- tetragonal BaLaNi3As3O (#129): r2SCAN meta-GGA density 6.76 g/cm³, ΔE vs. competing phases 0 meV atom⁻¹, atomisation energy per atom 4.81 eV per atom, N(EF) 0.55 per eV per atom
- BaIr2Si2 (I4/mmm), wavelength: 633, thickness: 10: r2SCAN meta-GGA smallest principal value of ħω_p 2.89 eV, intermediate-to-maximum principal plasma frequency ratio 0.69, reflectance at 633 nm 50 %, −ε′/ε″ (633 nm) 0.00, L* value 71, a* 6
- cubic perovskite BaMoO3 (#221): r2SCAN+rVV10 density 7.07 g/cm³, ΔE vs. competing phases -45 meV atom⁻¹, atomisation energy per atom 6.07 eV per atom, N(EF) 0.30 per eV per atom [lab value: density 7.08 g/cm³ (cubic perovskite, theoretical density)]
- rhombohedral Pb2DySbO6 (#146): r2SCAN, at 0 K, by one route spontaneous polarization Ps 48.4 μC cm⁻²
- PbSnO3 (R3c): DFT (PBEsol) static εr 50.7 [lab value: PbSnO3 (phase not stated): static permittivity 12 (ceramic, 293 K, at 1 MHz)]
- WC-type TaC (P-6m2): r2SCAN meta-GGA calculated energy band gap 0.00 eV
- orthorhombic Li2VO2N (#36): HSE06 hybrid DFT calculated energy band gap 4.03 eV
- rhombohedral LuZnAsO (#166): r2SCAN meta-GGA shear modulus 56 GPa, modulus of elasticity in tension 143 GPa
- delafossite CuBO2, element: Cu: PBEsol, harmonic lowest Γ-point optical phonon frequency (PBEsol, negative if imaginary) -212 1/cm, highest zone-centre vibrational frequency in PBEsol neglecting LO–TO splitting 910 1/cm, PBEsol frequency of the softest cell-doubling mode (negative values denote imaginary modes) -250 1/cm, largest imaginary phonon frequency from PBEsol (shown as negative, 0 if none) -307 1/cm, PBEsol highest phonon frequency ω_max 1064 1/cm
- rhombohedral LaNi2Ge (#166): r2SCAN meta-GGA electrical resistivity due to phonon scattering at room temperature in the direction of highest conductivity, calculated with r²SCAN 14.32 μΩ cm, maximum-to-minimum directional resistivity ratio from the r²SCAN functional 4.19, r2SCAN electron-phonon resistivity at 77 K in the Ziman approximation 3.63 μΩ cm, temperature coefficient of the phonon-limited resistivity at room temperature in r2SCAN 0.351 % per K, electron transport lifetime τtr at room temperature (Drude model, r2SCAN) 10.8 fs, intraband plasma energy at the r2SCAN level 4.86 eV
- orthorhombic LaHg2I3 (#63): r2SCAN+rVV10 average electron effective mass 2.55 m_0
- orthorhombic NaLi2AgSe2 (#72): HSE06 hybrid DFT calculated minimum direct energy gap 3.48 eV, density 3.85 g/cm³, ΔE vs. competing phases 23 meV atom⁻¹
- orthorhombic K2CdSn (#63): r2SCAN+rVV10 average volume per atom 36.8 Å³ per atom
- monoclinic TiPN3 (#9): DD-r2SCANH calculated energy band gap 2.97 eV
- Pb3TeSe2 (P-3m1): HSE06 hybrid DFT calculated minimum direct energy gap 0.87 eV
- trigonal Tl2CaS2 (#164): r2SCAN, of the electrons alone, at long wavelengths optical index n 2.516, double refraction 0.072
- orthorhombic KNbO3 (#62): DFT (PBEsol) net magnetic moment μ 0.00 Bohr magnetons per atom
- rhombohedral Y2AsS (#166): r2SCAN meta-GGA 300 K resistivity of 8-nm-wide square nanowires calculated with the r²SCAN functional 38.8 μΩ cm, phonon-limited mass resistivity at room temperature 92.9 μΩ cm g/cm³
- CaMgPd2 (Fm-3m): r2SCAN meta-GGA flat-surface solar absorptance 25 %, −ε′/ε″ (633 nm) 0.97, reflectance at 633 nm 65 %, light transmittance τv of a layer of thickness 10 nm under daylight illumination 47 %
- tetragonal SrNiPdAs2 (#139): r2SCAN+rVV10, from the Fermi surface ⟨ħω_p⟩ 3.69 eV
- PbTeO3 (P41): r2SCAN meta-GGA E_form -1.20 eV per atom
- orthorhombic Ag5PS4Cl2 (#38): r2SCAN+rVV10 average volume per atom 21.0 Å³ per atom [lab value: volume 21.53 Å³/atom (diffraction)]
- Li2ZrF6 (P-31m): r2SCAN, of the electrons alone double refraction 0.008, optical index n 1.510
- ReAlSi (P4/nmm): r2SCAN+rVV10 (remark: or more) hole effective mass in the heaviest direction 50 m_0